DFT results

Within HSE06, Al1 F6 Rb1 Sn1 (P1, no. 1) (in the CsSnAlF6 lattice) is found to have a calculated band gap E$_{g}$ of 5.59 eV.

NbRuAs (F$\bar{4}$3m, cubic) was studied in optB88-vdW, where its calculated band gap E$_{g}$ equals 0.38 eV.

Within PBEsol, LiSr$_{2}$O$_{6}$I (R$\bar{3}$, rhombohedral) is found to have a volume per atom of 12.4 Å³ per atom.

Within PBEsol+D3, Mg$_{2}$Zn$_{4}$S$_{3}$Te$_{3}$ (P3m1, trigonal) is found to have an orientationally averaged effective hole mass (harmonic average) of 0.333 mₑ.

trimanganese silicide (Mn$_{3}$Si) (Pm$\bar{3}$n, cubic) (on the lattice of Mo3Si) was studied in TM, where its density of states within about 0.2 eV of the Fermi energy equals 1.094 states/eV per atom, its spin polarization P close to the Fermi level equals -36.41 % and its highest spin magnetic moment among all atomic sites equals 3.277 Bohr magnetons. Measurements on unstrained Mn3Si (DO3, Fm-3m) find an ordered moment of 1.72 μB (for Mn, B site).

Ta$_{2}$Ti$_{2}$GeSi (P4mm, tetragonal) was studied in r2SCAN, where its density of states within about 0.2 eV of the Fermi energy equals 0.533 states/eV per atom.

Ga4Se5S (Cm) was studied in HSE06, where its ρ equals 4.238 g/cm3, its mean distance to the closest neighbouring atom equals 2.351 Å, its unit cell dimension a equals 16.93 Å, its unit-cell parameter b equals 3.828 Å, its cell parameter along the c axis equals 9.317 Å and its lattice parameter β (conventional cell) equals 113.6 degrees.

B$_{2}$AsSb (P$\bar{4}$m2, tetragonal) was studied in HSE06, where its calculated band gap E$_{g}$ equals 1.42 eV.

MgZnS$_{2}$ (I$\bar{4}$2d, tetragonal) was studied in PBEsol+D3(BJ), where its calculated band gap E$_{g}$ equals 2.59 eV.

zinc peroxide (ZnO$_{2}$) (Pa$\bar{3}$, cubic) (+2% biaxial strain in the (001) plane) was studied in RS-DDH, where its calculated band gap E$_{g}$ equals 5.27 eV. Measurements on ZnO2 (Pa-3) find a band gap of 4.6 eV (nanostructure, optical absorption).

Within PBEsol, VPd$_{2}$Au (P4/mmm, tetragonal) is found to have a single-crystal elastic constant C13 of 161.7 GPa, a single-crystal elastic constant C33 of 263.5 GPa, a single-crystal elastic constant C44 of 78.12 GPa, a ν$_{VRH}$ of 0.353, a polycrystalline longitudinal sound velocity of 4.684 km/s and a shear sound speed (polycrystalline) of 2.229 km/s.

tetragonal SrCuO$_{2}$ was studied in MGGAC, where its density of states within about 0.2 eV of the Fermi energy equals 0.177 states/eV per atom and its mean Fermi velocity ⟨v$_{F}$⟩ equals 6.753 10⁵ m/s.

Within LDA, KZrF$_{5}$ (Immm, orthorhombic) (remark: doubtful: it includes the strain energy of another functional's geometry) is found to have an enthalpy of formation of -3.69 eV/atom.

Within r2SCAN, K2MgSiS4 (I-42m) is found to have an orientationally averaged effective hole mass (harmonic average) of 1.408 mₑ.

L21 TiRu$_{2}$Ga was studied in PBEsol, where its volume per atom equals 13.7 Å³ per atom.

Na$_{3}$LuBrCl$_{5}$ (P1, triclinic) was studied in PBEsol, where its orientationally averaged effective hole mass (harmonic average) equals 1.953 mₑ, its Voigt–Reuss–Hill shear modulus equals 9.54 GPa, its E$_{Hill}$ equals 24.90 GPa, its ν$_{VRH}$ equals 0.305 and its polycrystalline longitudinal sound velocity equals 3.286 km/s.